Simulation summary

| Crystal | Space group | System | lab value | Method | Remark | Highest phonon wavenumber at q = 0 (without LO–TO splitting) [cm⁻¹] |
|---|---|---|---|---|---|---|
| AlNiGe | F-43m | at 12 GPa | - | DFT (LDA) | without LO-TO splitting | 335 |
| CoMn | Pm-3m | +3.6% biaxial strain in the (110) plane | - | MACE-MPA-0 (machine-learned potential) | without LO-TO splitting | 219 |
| ordered LaNi4Si0.5Ge0.5 | Immm | - | - | SevenNet-0 (machine-learned potential) | without LO-TO splitting | 317 |
| HfBaP2O8 | C2/m | -0.75% uniaxial strain along [001] | - | DFT-PBEsol | without LO-TO splitting | 1176 |
| Ti2Ba3Se6 | I4/mmm | on the lattice of Ba3Ti2S6 | - | DFT-r2SCAN | without LO-TO splitting | 323 |
| HfZr2TiO8 | Pm | +1% biaxial strain in the (001) plane | - | DFT-PBEsol | without LO-TO splitting | 954 |
| KTaAs2 | I-42d | +1.6% biaxial strain in the (001) plane | - | PET-OMat-S (machine-learned potential) | without LO-TO splitting | 284 |
| C40 CrSi2 | - | -1.5% biaxial strain in the (0001) plane | CrSi2 (P6222): highest zone-centre phonon = 456 cm⁻¹ (the highest Raman-active mode, at 295 K, by Raman spectroscopy, on a single crystal) | DFT-r2SCAN | without LO-TO splitting | 505 |
| ordered Hf0.5Ti1.5N | Imma | - | - | DFT-PBEsol | without LO-TO splitting | 644 |
| AlCr6Si | P4/mmm | - | - | PET-OMat-S (machine-learned potential) | without LO-TO splitting | 393 |
| alpha-cristobalite SiO2 | P4_12_12 | +1% biaxial strain in the (001) plane | unstrained SiO2 (P41212): highest zone-centre phonon = 1196 cm⁻¹ (powder, infrared spectroscopy) | DFT-r2SCAN | without LO-TO splitting | 1207 |
| La2Pd2PBiO2 | P4mm | at 5 GPa | - | DFT-r2SCAN | without LO-TO splitting | 396 |
| Cu9Pd2Li | P-3m1 | - | - | DFT-HSE06 | without LO-TO splitting | 371 |
| TlYSSe | P-6m2 | -3.6% uniaxial strain along [0001], other dimensions held | - | DFT-PBEsol | without LO-TO splitting | 283 |
| MoW2Nb2Ta | Cmmm | - | - | DFT-PBEsol | without LO-TO splitting | 241 |
| WGe2 | I4/mmm | -0.75% uniaxial strain along [100] | - | DFT-r2SCAN | without LO-TO splitting | 271 |